1. Sc2TiSiO7 in Cm, (010) surface, 8.7 Å film: HSE03 calculated band gap 5.4 eV
2. orthorhombic cobalt ditelluride(010) surface in Pnnm, film thickness 15.7 Å: DFT-PBE calculated band gap 0.0 eV; vs experiment: bulk CoTe2 (Pnnm): band gap = 0 eV (a metal, no gap)
3. molybdenum(IV) selenide (MoSe2), freestanding sheet: HSE06@PBE calculated band gap 2.1 eV
4. monoclinic ordered YSc0.5In0.5N2(010) surface in C2/m, film thickness 5.0 Å: HSE03 (remark: doubtful: the step to a band edge, which was taken from another method's bands, may not hold here) calculated band gap 0.6 eV
5. α-stannous selenide in Pnma, freestanding sheet, number of layers: 3: GLLB-SC calculated band gap 1.4 eV; vs experiment: SnSe (alpha phase monolayer, staggered black-phosphorus type, Pnma): band gap = 2.12 eV (monolayer, film, 4.2 K, scanning tunneling spectroscopy)
6. trigonal Nb-Mo compound NbMo2(10-10) surface in P-3m1, film thickness 15.5 Å: DFT (r2SCAN) calculated band gap 0.0 eV
7. orthorhombic Al-Cu compound AlCu(001) surface in Pmmn, film thickness 15.5 Å: DFT-PBE calculated band gap 0.0 eV; vs experiment: bulk AlCu (C2/m): band gap = 0 eV (metallic, no gap)
8. NaCl-type gallium mononitride: DFT-PBE calculated band gap 0.6 eV; vs experiment: GaN (P63mc): band gap = 3.44 eV (direct)